Calculated properties

Calculations on BaLaScO4 (P4/nmm) with DFT (PBE) yield a mean atomic volume of 16.1 Å³ per atom.
Calculations on AgF2 (Cmce) with DFT (r2SCAN) yield a mean atomic volume of 14.0 Å³ per atom. Experimentally, AgF2 (Pbca) has a volume of 13.80 Å³/atom (diffraction).
Calculations on RbAuO2 (Cmcm) with DFT (r2SCAN) yield a mean atomic volume of 22.2 Å³ per atom. In the lab, RbAuO2 (Cmcm) shows a volume of 20.89 Å³/atom (diffraction).
Calculations on MgCd3Se4 (I-42m) with r²SCAN+rVV10 yield a mean atomic volume of 27.8 Å³ per atom.
With DFT (r2SCAN), we obtain for SrGaOsO5 (C2/c) a mean atomic volume of 13.1 Å³ per atom.
With r²SCAN+rVV10, we obtain for ThHfSe4 (P2/m) a mean atomic volume of 29.1 Å³ per atom.
Calculations on CaIr4Zn2Ge2 (Immm) with DFT (r2SCAN) yield a mean atomic volume of 16.2 Å³ per atom.
Calculations on BeInAlTe4 (I-4) with DFT (r2SCAN) yield a mean atomic volume of 31.1 Å³ per atom.
With optB86b-vdW, we obtain for KAc5Bi4S2 (P-3m1) a mean atomic volume of 36.7 Å³ per atom.
With DFT (r2SCAN), we obtain for BiCoO3 (R3) a mean atomic volume of 11.6 Å³ per atom.
Calculations on NiO (P-3m1) with r²SCAN+U yield a mean atomic volume of 9.2 Å³ per atom. Experimentally, NiO (Fm-3m) has a volume of 9.12 Å³/atom (diffraction).
With DFT (r2SCAN), we obtain for B2 CoSi (no spin) a mean atomic volume of 10.3 Å³ per atom.
Calculations on MnPt3Sb8 (R-3) with DFT (r2SCAN) yield a mean atomic volume of 23.2 Å³ per atom.
Calculations on CoGeO4 (Cmmm) with DFT (r2SCAN) yield a mean atomic volume of 9.0 Å³ per atom.
With DFT (r2SCAN), we obtain for Tl2PdCl6 (Fm-3m) a mean atomic volume of 26.3 Å³ per atom.
With DFT (r2SCAN), we obtain for Ba2SrSi3O9 (P-1) a mean atomic volume of 15.2 Å³ per atom.